Simulation summary

tetragonal Ti3Nb2N5 (#139), uniaxial strain ∥ [100]: +1% | LDA | calculated band gap: 0.0 eV
tetragonal Sn2HfBa3O9 (#123), constrained to the Ba3HfTi2O9 lattice | PBE | calculated band gap: 1.9 eV
α-Sr3P2O8 (#166), (0001) in-plane biaxial strain of +1.6% | mBJ | calculated band gap: 7.6 eV
Ge2InSbTe5 (P-3m1), P-3m1 order with 0% unlike pairs | r2SCAN+rVV10 | calculated band gap: 0.0 eV
trigonal MgGeN2 (#156) | HSE06 | calculated band gap: 1.4 eV [lab value: MgGeN2 (Pna21): band gap = 4.28 eV (film, optical transmittance)]
tetragonal Co6TiAgC2 (#123) | PBEsol | calculated band gap: 0.0 eV
orthorhombic Ca2Sr2As2O (#44), constrained to the Sr2Ca2Sb2O lattice | HSE06@PBE | calculated band gap: 1.8 eV
InAl2P3 (P3m1), +2% uniaxial strain along [1-100] | HSE06@PBE | calculated band gap: 1.9 eV
trigonal ScLaO3 (#156) | r²SCAN | calculated band gap: 4.0 eV [lab value: ScLaO3 (Pnma): band gap = 6.0 eV (onset of optical conductivity)]
NaCrO2 (C2/m), +3.38% shear strain between [010] and [001] | r²SCAN | calculated band gap: 2.6 eV
tetragonal Y2GeMoS8 (#119) | B3LYP | calculated band gap: 1.9 eV
tetragonal GaInCu2S4 (#82) | PBE0 | calculated band gap: 2.4 eV
orthorhombic In2Pt10CS (#47), pressurized to 6 GPa | PBE | calculated band gap: 0.0 eV
tetragonal TiSnPbSrO6 (#82), +1.5% (100) biaxial strain, out-of-plane dimension fixed | PBE | calculated band gap: 2.6 eV
trigonal TaTiN2 (#156), (0001) in-plane biaxial strain of +2.4% | r²SCAN | calculated band gap: 0.0 eV
Al2SeS (P-3m1) | PBE+D3(BJ) | calculated band gap: 1.2 eV
La2GeI2 (R-3m) | LDA (VWN) | calculated band gap: 0.3 eV
cubic ZrTiSrBaO6 (#216), (001) in-plane biaxial strain of -2.4% | r²SCAN | calculated band gap: 2.9 eV
hexagonal SnSc2NiO6 (#187) | PBE+U | calculated band gap: 0.0 eV
orthorhombic Hf2MgO5 (#63), uniaxial strain ∥ [001]: +2.25% | HSE06@PBE | calculated band gap: 6.6 eV
hexagonal MgS (#186) | PBE0@PBE | calculated band gap: 5.1 eV
monoclinic Ni3PtGeSi3 (#6), uniaxial strain ∥ [001]: +3% | PBE | calculated band gap: 0.0 eV
cubic CsNaGeF6 (#216) | HSE06@PBE | calculated band gap: 8.2 eV
monoclinic PtZrS4 (#10), uniaxial strain ∥ [001]: +2% | PBE0@PBE | calculated band gap: 1.8 eV